Computed values

PBE0@PBE run on CdSnO2 [P4mm] finished: calculated band gap Eg = 1.88 eV
MACE-MPA-0 (machine-learned potential) run on monoclinic Li2MnO3, under biaxial strain of -1.5% in the (001) plane finished: E_strained − E_unstrained = 4.259 meV atom⁻¹, average of the two in-plane principal stresses (tension taken as positive) = -5.390 GPa
DFT (PBE) run on hexagonal NiSb, (0001) in-plane biaxial strain of +1.5%, no out-of-plane cell relaxation finished: mean NN distance = 2.620 Å, shortest center-to-vertex distance in the Sb coordination polyhedron = 2.660 Å, distance from antimony to the furthest atom in its first coordination sphere = 2.660 Å
revPBE run on Li4NbAg3O8 [C2/m] finished: E_form = -1.22 eV/atom
DFT (PBE) run on Fe9Pt2Co [P4/mmm] finished: D(E) averaged from about 0.4 eV below to about 0.4 eV above EF = 0.783 states/eV per atom, spin polarisation of the electronic states near the Fermi level = -48.40 %, largest single-site spin moment (m_max) = 2.833 Bohr magnetons
DFT (PBEsol) run on WRe7 [Pmmm], uniaxial strain ε = -1.5% along [100] finished: volume per atom = 14.7 A^3/atom
DFT (r2SCAN) run on zinc-blende SiGe [F-43m] finished: ν (Hill average) = 0.207, empirically predicted hardness HV = 9.568 GPa, vL (polycrystal) = 6.628 km s⁻¹, speed of sound (shear waves, polycrystal) = 4.028 km s⁻¹, θD^el = 477.1 K
PW91 run on Be12Ti [I4/mmm] finished: volume per atom = 8.6 A^3/atom
DFT (PBE) run on Sr2RuNbO6 [I4/m], uniaxial strain ε = -3% along [110] finished: net magnetic moment μ = 0.10 Bohr magnetons per atom
DFT (PBEsol) run on Cs3AlO3 [P21/c], +1.5% shear strain between [100] and [010] finished: E_strained − E_unstrained = 0.166 meV atom⁻¹, shear stress σs = 0.145 GPa
DFT (PBEsol) run on In3Ga2PAs4 [R3m] finished: E_form = -0.22 eV/atom
r²SCAN+rVV10 run on SnSi3O8 [C2] finished: conduction-band effective mass = 0.71 m_e
DFT (PBE) run on CaCu5-type SrCu5 [P6/mmm], +4.5% biaxial strain in the (0001) plane, other dimensions held finished: D(E) averaged from about 0.2 eV below to about 0.2 eV above EF = 0.426 states/eV per atom, E_strained − E_unstrained = 30.15 meV atom⁻¹, average of the two in-plane principal stresses (tension taken as positive) = 6.027 GPa
DFT (PBEsol) run on Zr2CN [P-3m1] finished: D(E) averaged from about 0.4 eV below to about 0.4 eV above EF = 0.235 states/eV per atom
MACE-MPA-0 (machine-learned potential) run on InGaSe3 [R32] finished: Hill shear modulus = 6.65 GPa, Hill-averaged Young's modulus = 19.22 GPa, second-order elastic constant C11 = 84.52 GPa, second-order elastic constant C12 = 67.04 GPa, second-order elastic constant C13 = 36.45 GPa, second-order elastic constant C33 = 83.96 GPa
PBE+U run on Tl3BiV2O8 [P-3m1] finished: largest single-site spin moment (m_max) = 0.000 Bohr magnetons
DFT (PBEsol) run on Cd3SeTe2 [P-3m1] finished: unit-cell parameter a = 4.137 Å, lattice parameter c = 10.31 Å, mass per unit volume = 7.296 g/cm³, mean NN distance = 2.917 Å
PET-MAD-S 1.6 (machine-learned potential) run on HfMo2N3 [Cm] finished: θD^el = 565.6 K
DFT (PBE) run on InGaAlP3 [P3m1], initially P3m1, polymorph 1 finished: volume per atom = 22.6 A^3/atom
DFT (PBE) run on bcc Ni finished: D(E) averaged from about 0.2 eV below to about 0.2 eV above EF = 1.661 states/eV per atom, mean magnitude of the group velocity on the Fermi surface = 2.668 10⁵ m/s, spin polarisation of the electronic states near the Fermi level = -64.67 %, largest single-site spin moment (m_max) = 0.541 Bohr magnetons; vs lab value: Ni (Fm-3m): ordered moment 0.6 μB (for Ni, reduced to saturation at 0 K)
DFT (PBEsol) run on Zr2TiGeO8 [Cm], P = 10 GPa (remark: doubtful) finished: hole effective mass (harmonic mean over directions) = 5.500 m_e
DFT (PBEsol) run on In4AlAsSb4 [P4mm] finished: volume per atom = 26.5 A^3/atom
DFT (r2SCAN) run on C15 ZrZn2 finished: ν (Hill average) = 0.279, vL (polycrystal) = 5.076 km s⁻¹, speed of sound (shear waves, polycrystal) = 2.809 km s⁻¹, θD^el = 366.1 K; vs lab value: Debye temperature 327 K (cubic Laves phase, MgCu2 type, polycrystal, calorimetric, at 0 K, zero field)
RPBE run on MoCo [P4/mmm] finished: D(E) averaged from about 0.2 eV below to about 0.2 eV above EF = 0.874 states/eV per atom, spin polarisation of the electronic states near the Fermi level = -32.58 %, largest single-site spin moment (m_max) = 1.880 Bohr magnetons